At the r2SCAN+rVV10 level, a sheet of manganese selenophosphate in R$\bar{3}$, No. 148 (1-layer-thick film) (remark: not the ground state) shows an ionization energy of 5.09 eV.
According to LDA, a sheet of rhombohedral boron nitride (4L) (remark: doubtful) has an ionization energy of 5.75 eV.
According to LDA, the (10$\bar{1}$0) surface plane of In$_{3}$Al$_{3}$P$_{3}$Sb$_{2}$As in P31m, No. 157 (12.6 Å thick layer) has an ionization energy of 4.82 eV.
According to GGA-PBE, the (11-20) surface of wurtzite InP in P63mc (6.3 Å film) has an ionization energy of 5.49 eV. Experiment gives InP (F-43m) an ionisation energy of 5.7 eV (sum of gap and electron affinity).
According to PBE+D3(BJ), a sheet of Hg3AsSe3SI in P63mc (2 layers) (remark: doubtful) has an ionization energy of 5.26 eV.
At the r2SCAN+rVV10 level, a sheet of LiSbO$_{2}$ in P4mm, No. 99 (2L) (remark: doubtful) shows an ionization energy of 4.93 eV.
According to LDA, a sheet of MoSSe in P$\bar{3}$m1, No. 164 (2L) has an ionization energy of 4.73 eV.
According to PBE+U, the (001) surface plane of hafnium titanate in C2/m, No. 12 (14.5 Å thick layer) has an ionization energy of 6.70 eV.
At the r²SCAN level, the (10-10) surface of Ga5AlN6 in P31m (9.6 Å film) shows an ionization energy of 6.14 eV.
According to LDA, the (100) surface plane of hafnium zirconate in Pmmn, No. 59 (3.5 Å thick layer) has an ionization energy of 6.33 eV.
At the PBE0@PBE level, a sheet of BiSbTe3 in C2/m (1 layer) shows an ionization energy of 5.59 eV.
According to PBEsol+D3(BJ), the (11$\bar{2}$0) surface plane of CdZnS$_{2}$ in R3m, No. 160 (8.0 Å thick layer) has an ionization energy of 6.07 eV.
According to GGA-PBEsol, zirconium substituting for tin in a sheet of tin(IV) selenide (1 out of 12) has an ionization energy of 6.01 eV.
According to GGA-PBE, a sheet of Si$_{3}$AsP$_{2}$ has an ionization energy of 5.67 eV.
According to SCAN, a sheet of Ge$_{5}$SiP$_{6}$ has an ionization energy of 5.89 eV.
At the GGA-PBE level, the (100) surface plane of Pb$_{6}$S$_{3}$SeTe$_{2}$ in C2/m, No. 12 (6.6 Å thick layer) shows an ionization energy of 4.43 eV.
According to vdW-DF2, the (110) surface plane of thortveitite-type indium digermanate in C2/m, No. 12 (5.2 Å thick layer) has an ionization energy of 7.57 eV.
At the r²SCAN level, the (001) surface plane of titania in Pnma, No. 62 (18.0 Å thick layer) shows an ionization energy of 6.88 eV. Experiment gives TiO2 (P42/mnm) an ionisation energy of 7.36 eV (single crystal, (001) face, photoelectron spectroscopy).
According to PBE0@PBE, the (11-20) surface of AlGaN2 in P3m1 (9.4 Å film) has an ionization energy of 7.12 eV.
According to GGA-PBEsol, the (100) surface of Al3As2Sb in Imm2 (8.3 Å film) has an ionization energy of 5.22 eV.
According to PBE+D3, the (110) surface plane of zinc-blende aluminium phosphide (7.8 Å thick layer) has an ionization energy of 5.78 eV.
According to GGA-PBE, the (11$\bar{2}$0) surface plane of Si$_{2}$CGe in P3m1, No. 156 (7.0 Å thick layer) has an ionization energy of 4.50 eV.
According to GGA-PBE, the (001) surface plane of beta-TaNO in P2$_{1}$/c, No. 14 (7.6 Å thick layer) has an ionization energy of 6.86 eV.
According to HSE06@PBE, the (11$\bar{2}$0) surface plane of CuPt-ordered AlGaAs$_{2}$ in R3m, No. 160 (10.2 Å thick layer) has an ionization energy of 5.50 eV.
At the PBE+SOC level, the (11-20) surface of GaSe in P63/mmc (7.7 Å film) shows an ionization energy of 5.00 eV. In experiments on GaSe (P-6m2), the ionisation energy is 5.4 eV (ultraviolet photoemission in ultrahigh vacuum).
At the GGA-PBEsol level, the (001) surface plane of cubic stannic oxide in Pa$\bar{3}$, No. 205 (5.1 Å thick layer) shows an ionization energy of 7.35 eV. In experiments on SnO2 (P42/mnm), the ionisation energy is 8.6 eV.
At the HSE03 level, the (100) surface of Sr2GaTaO6 in I4/m (8.3 Å film) shows an ionization energy of 6.66 eV.
According to LDA, a sheet of gallium monosulfide has an ionization energy of 6.35 eV.
At the r²SCAN level, the (010) surface of Ga4AlAs5 in Cm (8.0 Å film) shows an ionization energy of 5.29 eV.
According to PBE+D3(BJ), a sheet of In$_{2}$SeS in P3m1, No. 156 (3L) (remark: doubtful) has an ionization energy of 5.79 eV.
According to HSE06@PBE, a sheet of Hf4PtS8Se2 in Cm (1 layer) has an ionization energy of 6.32 eV.
According to HSE06@PBE, the (10$\bar{1}$1) surface plane of carbon in R$\bar{3}$, No. 148 (3.9 Å thick hydrogen-passivated film) has an ionization energy of 5.37 eV.